Benchmark for C2H3N5O2 (P21/c)

Volume
- measured: 10.71 Å³/atom (200 K, diffraction)
- calculated, r2SCAN+rVV10: 9.92 Å³/atom